| crystal | space group | system | method | remark | result | experimental value |
|---|---|---|---|---|---|---|
| manganese nickel nitride (Mn3NiN) | No. 115 | (001)-plane biaxial strain: -2.4% | DFT (PBEsol) | - | lattice constant a 3.660 Å; lattice constant c 3.773 Å; density 7.805 g/cm³; mean distance to the nearest neighbour 1.983 Å; shortest distance from Mn to its first shell of neighbours 1.836 Å; longest distance from Mn to its first shell of neighbours 1.886 Å | - |
| Fe2Ni3 | R-3m | +0.75% biaxial strain in the (0001) plane | MACE-MPA-0 (machine-learned potential) | - | energy relative to the unstrained cell 1.441 meV/atom; mean in-plane stress, positive in tension 2.636 GPa | - |
| NaVO2F2 | No. 11 | - | PBE+U | - | lattice constant a 6.569 Å; lattice constant b 3.570 Å; lattice constant c 7.319 Å; β of the conventional cell 109.6 ° | - |
| ZrV4N5 | Immm | - | r2SCAN meta-GGA | - | density of states within about 0.2 eV of the Fermi level 0.673 states/eV per atom | - |
| tetranickel nitride (Ni4N) | No. 221 | - | SCAN | doubtful: it includes the strain energy of another functional's geometry | energy relative to the P-43m structure -115.0 meV/atom | - |
| Na2TaNbO6 | Pmm2 | - | LAK | doubtful: it includes the strain energy of another functional's geometry | formation energy -2.83 eV per atom | - |
| Ga2B4N5As | No. 156 | at p = 1.5 GPa | SCAN | - | density of states within about 0.4 eV of the Fermi level 0.179 states/eV per atom | - |
| Fe5Pt2Ni4Ag | No. 25 | under +1.5% shear between [010] and [001] | TPSS | - | magnetic moment 1.41 μB per atom | - |
| Pt2NiCu9 | No. 123 | under +3.6% shear between [001] and [100] | DFT (PBEsol) | - | energy relative to the unstrained cell 4.466 meV/atom | - |
| B27 iron monoboride | - | -2.25% (001) biaxial strain, out-of-plane dimension fixed | DFT (PBE) | - | density of states within about 0.2 eV of the Fermi level 0.762 states/eV per atom; spin polarisation near the Fermi level -74.86 %; largest spin moment on one atom 1.194 μB; mean in-plane stress, positive in tension -16.49 GPa | unstrained FeB (Pnma): ordered moment = 1.1 μB (for Fe, 4 K, magnetisation) |
| NaAuC2N2 | R-3 | +1% biaxial strain in the (0001) plane, other dimensions held | DFT (PBEsol) | doubtful | hole mass (harmonic mean over directions) 0.360 m_e | - |
| indium(II) telluride (InTe) | No. 194 | - | PBE+D3(BJ) | - | formation energy -0.28 eV per atom | InTe (I4/mcm): formation enthalpy = -71.2 kJ/mol (298.15 K, direct synthesis in a calorimetric bomb) |
| CuZr | No. 8 | (010)-plane biaxial strain: +2% | DFT (PBEsol) | - | density of states within about 0.2 eV of the Fermi level 1.037 states/eV per atom; energy relative to the unstrained cell 6.752 meV/atom; mean in-plane stress, positive in tension 3.100 GPa | - |
| Pt3Bi2Se2 | No. 199 | - | RPBE | doubtful: it includes the strain energy of another functional's geometry | formation energy -0.27 eV per atom | - |
| ordered In0.25Ga0.5Al0.25Sb | No. 8 | - | DFT-LDA | - | volume 29.4 Å³ per atom | - |
| NbSSe | No. 187 | uniaxial strain ε = +0.5% along [1-100] | PBE+D3(BJ) | - | volume 19.9 Å³ per atom | - |
| LaScO3 | P3m1 | - | DFT (PBEsol) | - | hole mass (harmonic mean over directions) 1.971 m_e | - |
| La2PbHfO6 | No. 148 | - | SevenNet-l3i5 (machine-learned potential) | - | volume 16.7 Å³ per atom | - |
| gallium(III) antimonide (GaSb) | - | freestanding sheet | DFT (PBE) | - | formation energy 0.06 eV per atom | - |
| AgIn | No. 187 | (0001)-plane biaxial strain: +3% | PET-OMat-S (machine-learned potential) | - | energy relative to the unstrained cell 12.46 meV/atom; mean in-plane stress, positive in tension 2.139 GPa | - |
| β-quartz silicon(IV) oxide | - | (10-10)-plane biaxial strain: -1.5% | DFT (PBE) | - | volume 13.8 Å³ per atom | unstrained SiO2 (P6222): volume = 13.23 Å³/atom (diffraction) |
| Hf2ZrS6 | No. 12 | +1% (001) biaxial strain, out-of-plane dimension fixed | HSE06@PBE | - | calculated band gap 1.77 eV | - |
| GaBP2 | No. 160 | (0001)-plane biaxial strain: -0.8% | DFT (PBE) | - | lattice constant a 3.517 Å; lattice constant c 17.78 Å; density 3.727 g/cm³; mean distance to the nearest neighbour 2.078 Å; shortest distance from Ga to its first shell of neighbours 2.260 Å; longest distance from Ga to its first shell of neighbours 2.358 Å | - |
| HfZrMoN3 | No. 156 | - | r2SCAN meta-GGA | - | formation energy -1.40 eV per atom | - |
| ordered In1.5Al0.5O3 | No. 146 | - | DFT (PBEsol) | - | elastic Debye temperature 495.7 K | - |
| Sr2TiNbO6 | No. 123 | uniaxial strain ε = +0.8% along [110] | DFT (PBEsol) | - | density of states within about 0.2 eV of the Fermi level 0.191 states/eV per atom; energy relative to the unstrained cell 0.534 meV/atom; uniaxial stress, positive in tension 1.929 GPa | - |
| YSb3Te6 | - | freestanding sheet | DFT (PBEsol) | doubtful | electron affinity 4.50 eV | - |
| SbVC2 | - | sheet | DFT (PBEsol) | doubtful | electron affinity 5.33 eV | - |
| HgS | P63mc | -1% uniaxial strain along [11-20] | DFT (PBEsol) | - | lattice constant a 4.167 Å; lattice constant c 34.03 Å; density 7.606 g/cm³; mean distance to the nearest neighbour 2.543 Å; shortest distance from Hg to its first shell of neighbours 2.542 Å; longest distance from Hg to its first shell of neighbours 2.549 Å | unstrained HgS (phase not stated): density = 8.09 g/cm³ |
| CsK2 | No. 194 | -3% (0001) biaxial strain, out-of-plane dimension fixed | DFT (PBEsol) | - | density of states within about 0.4 eV of the Fermi level 0.697 states/eV per atom; mean in-plane stress, positive in tension -0.588 GPa | - |
| SnGeSi2O8 | C2 | -0.8% uniaxial strain along [100] | r2SCAN meta-GGA | - | volume 15.0 Å³ per atom | - |
| ordered K0.5Na0.5H | No. 123 | under +1.5% shear between [110] and [001] | HSE06@PBE | - | calculated smallest direct gap 3.734 eV | - |